DFT results

PBE0 predicts that orthorhombic BaHo2ZnO5 (space group Pnma) has a formation energy of -3.0 eV per atom.

Measurements on Cu3Sn (ε) find a formation enthalpy of -30 kJ/mol, or -0.0777 eV/atom. revPBE gives epsilon-Cu3Sn (space group Cmcm) a formation energy of 0.0 eV per atom.

revPBE+D3 predicts that Cu2MnIn (space group Fm-3m) has a formation energy of 0.1 eV per atom.

BEEF-vdW, with its ensemble's spread gives TiAu2 (space group I4/mmm) a formation energy of -0.4 eV per atom.

vdW-DF2 predicts that orthorhombic Ba2BiInS5 (space group Cmc21) has a formation energy of -1.4 eV per atom.

HSEsol predicts that cubic GaMo4S8 has a formation energy of -0.9 eV per atom.

hybrid DFT (HSE06) gives double perovskite Ca2InNbO6 a formation energy of -2.7 eV per atom.

DFT (LDA) predicts that hexagonal Nb4AlC3 (space group P63/mmc) has a formation energy of -0.6 eV per atom.

As measured, YAl2 (Fd-3m) has a formation enthalpy of -160.4 kJ/mol, or -0.5542 eV/atom (Calvet calorimetry). DFT (PBE) gives YAl2 (space group Fd-3m) a formation energy of -0.5 eV per atom.

In experiments on GdN (Fm-3m), the formation enthalpy is -331 kJ/mol (rock salt). DFT (PBE) predicts that B1 GdN has a formation energy of -1.6 eV per atom.

r2SCANh gives hexagonal Fe2BP3O12 (space group P63/m) a formation energy of -2.3 eV per atom.

vdW-DF-cx predicts that orthorhombic Cs2HgSn3Se8 (space group P212121) has a formation energy of -0.6 eV per atom.